Simulation summary

Experimentally, GaSb (zinc blende, F-43m) has a highest zone-centre phonon of 225.6 cm⁻¹ (Raman scattering). According to GGA-PBEsol, GaSb [Fm-3m] (remark: without LO-TO splitting) has a highest optical phonon frequency at Γ of 123 cm-1.
At the SG4 level, LaSn [Cmcm] (remark: without LO-TO splitting) shows a highest optical phonon frequency at Γ of 149 cm-1.
Experiment gives C2HgN2S2 (C2/m) a highest zone-centre phonon of 2112 cm⁻¹ (Raman spectroscopy). According to r2SCAN+D3(BJ), C2HgN2S2 [P2_1/c] (remark: without LO-TO splitting) has a highest optical phonon frequency at Γ of 2191 cm-1.
According to GGA-PBEsol, HfTiAu2 [P4mm] (at 7.5 GPa) (remark: without LO-TO splitting) has a highest optical phonon frequency at Γ of 272 cm-1.
At the GGA-PBEsol level, chromium gallium carbide [C2/m] (remark: doubtful: it relaxed to a cell whose proportions differ from the given one's by over 8%; without LO-TO splitting) shows a highest optical phonon frequency at Γ of 713 cm-1.
Measurements on unstrained NbTe2 (monoclinic distorted 1T, C2/m) find a highest zone-centre phonon of 254.1 cm⁻¹ (Raman spectroscopy). According to rVV10, 1T-NbTe2 [P-3m1] (+0.75% uniaxial strain along [11-20]) (remark: without LO-TO splitting) has a highest optical phonon frequency at Γ of 243 cm-1.
At the BEEF-vdW level, Y3GaO [Pm-3m] (remark: without LO-TO splitting) shows a highest optical phonon frequency at Γ of 415 cm-1.
At the SevenNet-l3i5 (machine-learned potential) level, AuAl [P213] (remark: without LO-TO splitting) shows a highest optical phonon frequency at Γ of 227 cm-1.
According to GGA-PBEsol, ordered Mg0.5Hg0.5F2 [P4/mmm] (remark: without LO-TO splitting) has a highest optical phonon frequency at Γ of 425 cm-1.
At the GGA-PBEsol level, Ga2InSb2 [P-3m1] (remark: without LO-TO splitting) shows a highest optical phonon frequency at Γ of 155 cm-1.
At the DFT-LDA level, ZnMoN2 [P6_3/mmc] (remark: without LO-TO splitting) shows a highest optical phonon frequency at Γ of 739 cm-1.
According to GGA-PBEsol, ordered Mg0.5Zn0.5S [R3m] (remark: without LO-TO splitting) has a highest optical phonon frequency at Γ of 362 cm-1.